Simulation summary

Rh4Ni2In2BC in #139 / rMGGAC / density of states within about 0.2 eV of the Fermi energy 0.469 states/eV per atom
Be2HgSSe2 in Cmc21 / PBEsol / direction-averaged hole mass m_h (harmonic mean) 0.412 m_e
RuCo4 in #87 / PBEsol (remark: doubtful) / density of states within about 0.2 eV of the Fermi energy 1.440 states/eV per atom / spin polarization P close to the Fermi level -13.76 %
ZrHg2Sb in #119 / SCAN+rVV10 / density of states within about 0.2 eV of the Fermi energy 0.470 states/eV per atom / average Fermi velocity 4.850 10⁵ m/s
C6H3Cl2NO2 in #11 / PBEsol+D3 (remark: doubtful) / direction-averaged hole mass m_h (harmonic mean) 5.016 m_e
FeCo5Ga2 in #139 / PBEsol / a-axis lattice constant 3.986 Å / cell parameter along the c axis 11.37 Å / density 9.008 g/cm3 / average nearest-neighbor distance ⟨d_NN⟩ 2.434 Å / shortest Co–X distance (X in the first shell) 2.420 Å / d_max from Co to its first coordination shell 2.939 Å
fcc iron in #225 / MS-B86bl / density of states within about 0.2 eV of the Fermi energy 1.032 states/eV per atom / average Fermi velocity 3.483 10⁵ m/s / spin polarization P close to the Fermi level -71.37 % / maximum atom-resolved spin moment 2.709 μ_B; vs expt.: ordered moment = 0.7 μB (fcc, for Fe, metastable fcc phase)
MnIr2Sn in #225 / PBEsol / net magnetization 1.23 μ_B/atom
La4Ti3O12 in #148, strained +3.6% in shear between [11-20] and [1-100] / PBEsol / direction-averaged hole mass m_h (harmonic mean) 1.213 m_e / energy difference ΔE with respect to the unstrained lattice 4.457 meV/atom / τ_shear 3.293 GPa
SrCu2SiS4 in #82 / HSEsol / calculated E_g 2.57 eV; vs expt.: SrCu2SiS4 (P3121): band gap = 3.04 eV (powder, 295 K, diffuse reflectance)
C10H8Br2Cl2As2Pt in #2 / rev-vdW-DF2 (remark: doubtful) / direction-averaged hole mass m_h (harmonic mean) 1.636 m_e
Mn2Ir3Zn in #123 / LDA (remark: not the ground state; doubtful: it includes the strain energy of another functional's geometry) / ΔE_f -0.16 eV/atom